1. SrMg<sub>6</sub>Al<sub>2</sub> in P4/mmm: r2SCAN meta-GGA V/N 24 Å³/atom
2. LiPbBr<sub>3</sub> in P2<sub>1</sub>/m: r2SCAN meta-GGA V/N 33 Å³/atom
3. CdHfN<sub>2</sub> in R-3m, +0.8% equibiaxial strain in (0001): SCAN+rVV10 V/N 13 Å³/atom
4. BaCaAu<sub>2</sub>Zn<sub>2</sub> in P-3m1: r2SCAN+SOC V/N 24 Å³/atom
5. Na<sub>3</sub>TaSe<sub>4</sub> in I-42m: DFT (PBEsol) V/N 32 Å³/atom
6. CdHgSeTe in Pm: HSE06 hybrid DFT V/N 32 Å³/atom
7. Mo<sub>2</sub>AlRh in Cmmm: MS-PBEl V/N 15 Å³/atom
8. MgHgS2 in P-4m2, at 1 GPa: PET-OMat-S (machine-learned potential) V/N 24 Å³/atom
9. SrRuP in P4/nmm: r2SCAN meta-GGA V/N 24 Å³/atom
10. CaF2-type NiSi<sub>2</sub>, uniaxial [110] strain of +2%: vdW-DF2 V/N 15 Å³/atom [experiment: unstrained NiSi2 (Fm-3m): volume 13.17 Å³/atom (diffraction)]
11. LaZnAs in P6<sub>3</sub>/mmc: r2SCAN+D3(BJ) V/N 22 Å³/atom
12. Rb<sub>2</sub>LuInI<sub>6</sub> in Fm-3m: PET-MAD-S 1.6 (machine-learned potential) V/N 48 Å³/atom
13. Bi<sub>2</sub>STeCl<sub>2</sub> in P3m1, uniaxial [0001] strain of +1%: DFT-LDA V/N 29 Å³/atom
14. Cu<sub>2</sub>Si in R-3m: HSE06 hybrid DFT V/N 13 Å³/atom
15. V<sub>2</sub>GaC in R3m: r2SCAN meta-GGA V/N 12 Å³/atom
16. AgRh<sub>2</sub>Si in P4/mmm: rSCAN V/N 14 Å³/atom